Compound; Space group; Case; Method; Remark; Computed min. direct gap [eV]; lab value
lithium bismuthide; P6_3/mmc; -; PBE0; -; 2.085; -
hafnium oxide; C2/m; -; GLLB-SC; -; 8.412; HfO2 (monoclinic, P21/c): smallest direct gap 5.61 eV (powder, 300 K, diffuse reflectance)
Cd3S2Se; P3m1; -; GW (G₀W₀@PBE); -; 1.495; -
SiGe5N8; Pm; -; HSE06@PBE; -; 4.122; -
In3GaAl2N6; Cm; +2.4% biaxial strain in the (001) plane, other dimensions held; HSE06@PBE; -; 1.776; -
calcium fluoride; Fm-3m; -1% biaxial strain in the (111) plane; GW (G₀W₀@PBE); -; 11.28; unstrained CaF2 (Fm-3m): smallest direct gap 12.1 eV (far-UV reflectance)
potassium iodide; Cmcm; on the lattice of TlI; HSE06@PBE; -; 4.687; unstrained KI (Fm-3m): band gap 6.3 eV (direct)
ordered InP0.5As0.5; I-42d; -; HSE; -; 0.723; -
NaBiTiSnO6; R3; -1% uniaxial strain along [11-20]; SCAN; -; 2.812; -
AgCuO; Cmme; at 2.5 GPa; HSE; doubtful: the step to a band edge, which was taken from another method's bands, may not hold here; 1.466; -
SnGeSiO6; P2; -; GGA-PBE; -; 2.759; -
Ba4Nb2O9; P6_3/m; +1.6% biaxial strain in the (0001) plane; PBE0; -; 5.927; -